According to r2SCAN+rVV10, Pd2ZrSi2 [I4/mmm] has a V/N of 15.7 A^3/atom.

When BaS (Fm-3m) is measured, the bulk modulus is 55.1 GPa (powder, isothermal, pressure derivative assumed 5.5, static compression). According to PBEsol, rock-salt barium sulfide has an incompressibility of 47 GPa.

According to r2SCAN, alpha-ThSi2-type lanthanum disilicide has an electronic density of states near the Fermi level (within about 0.2 eV) of 0.475 states/eV per atom.

At the PET-OMAD-S+D3(BJ) (machine-learned potential) level, wurtzite GeC [P63mc] (+1% biaxial strain in the (0001) plane) shows a V/N of 11.9 A^3/atom.

According to PET-OMAD-S (machine-learned potential), MoTaW2 [P4/mmm] has a modulus of rigidity (Hill average) of 93.55 GPa, a modulus of elasticity (Hill average) of 250.4 GPa, a second-order elastic constant C11 of 378.9 GPa, a second-order elastic constant C12 of 206.0 GPa, a second-order elastic constant C13 of 188.8 GPa and a second-order elastic constant C33 of 396.0 GPa.

Measurements on K2Se (Fm-3m) find a volume of 37.69 Å³/atom (diffraction). According to PBE, antifluorite potassium selenide has a V/N of 38.8 A^3/atom.

At the PBEsol level, Ta3Ru2W [P4/mmm] shows a crystal density of 16.22 g/cm³, a mean NN distance of 2.721 Å, a lattice constant a of 3.173 Å, a lattice constant c of 9.443 Å and an average W-site bond length (12 nearest neighbors) of 2.879 Å.

According to PBEsol, YMgGe [P6_3/mmc] has a formation energy from the elements of -0.58 eV/atom.